compound & space group & observed & theory & result \\
\hline
Mn₈CoPt₇ & I4/mmm & - & DFT (r2SCAN) & V/N 14.4 Å^3/atom \\
KNaGa₂Ti₄O₁₂ & P1̄ & - & r2SCAN+rVV10 & V/N 12.6 Å^3/atom \\
BaSr₂PtBO₂N & P4/nmm & - & r2SCAN+rVV10 & formation energy from the elements -1.96 eV per atom \\
CdCoS2 & R-3m & - & r2SCAN+rVV10 & B_0 94 GPa \\
NiSn₃Sb₄ & I4̄2m & - & HSE06+D3 & V/N 30.4 Å^3/atom \\
BaCa₂(O₂)₃ & P1̄ & - & DFT (r2SCAN) & self-trapping energy E_ST of a hole 1.18 eV; ε_STH − ε_VBM 2.80 eV \\
TlLaGe₂O₆ & C2/c & - & DFT (r2SCAN) & net spin moment 0.00 μB/atom \\
(112̄0) CaAu₃Cd₂ surface & P6₃/mmc & - & DFT (r2SCAN) & electron work function 3.83 eV \\
RbKLi₂O₂ & Pcca & - & G0W0 from r2SCAN & calculated G0W0 band gap 5.16 eV \\
(1 0 1) tetragonal diplatinum silicide surface & - & Pt2Si (I4/mmm): work function = 5.17 eV (photoemission in ultrahigh vacuum) & DFT (r2SCAN) & electron work function 4.97 eV \\
LaRh₂P₂ & I4/mmm & - & DFT (r2SCAN) & formation energy from the elements -1.16 eV per atom \\
RbTlPdI₄ & P4/mmm & - & hybrid DFT (HSE06) & calculated smallest valence-to-conduction band separation at the same k-point 1.69 eV; calculated band gap with SOC 1.48 eV \\
IrCu17P9 & I-4m2 & - & DFT (r2SCAN) & V/N 13.5 Å^3/atom \\
α-germanium(II) telluride & R3m & density = 6.2 g/cm³ (approximate), cohesive energy = 589 kJ/mol (heats of formation) & r2SCAN+rVV10 & ρ 6.11 g/cm3; formation energy with respect to competing phases 24 meV per atom; cohesive energy 3.31 eV per atom \\
Ba₆N & Pnma & - & r2SCAN+D3 & formation energy from the elements -0.25 eV per atom \\
NiTe₃ & P2/m & - & r2SCAN+rVV10 & formation energy with respect to competing phases 47 meV per atom; DOS(E_F) 0.49 per eV per atom \\